| Compound | Space group | Case | Functional | Remark | top zone-centre optical mode [cm-1] | experimental value |
|---|---|---|---|---|---|---|
| rhombohedral BaTiO3 | - | under biaxial strain of +2.4% in the (0001) plane | r2SCAN | without LO-TO splitting | 540 | unstrained BaTiO3 (R3m): highest zone-centre phonon = 522 cm⁻¹ (single crystal, Raman scattering) |
| tetragonal Ti4RhCu3 | P4mm, tetragonal | - | HSE06 | without LO-TO splitting | 315 | - |
| rhombohedral YCrF6 | R-3, rhombohedral | under biaxial strain of -3% in the (0001) plane | HSE06 | without LO-TO splitting | 641 | - |
| half-Heusler ScRhTe | - | under biaxial strain of +1.5% in the (001) plane | HSE06 | without LO-TO splitting | 233 | - |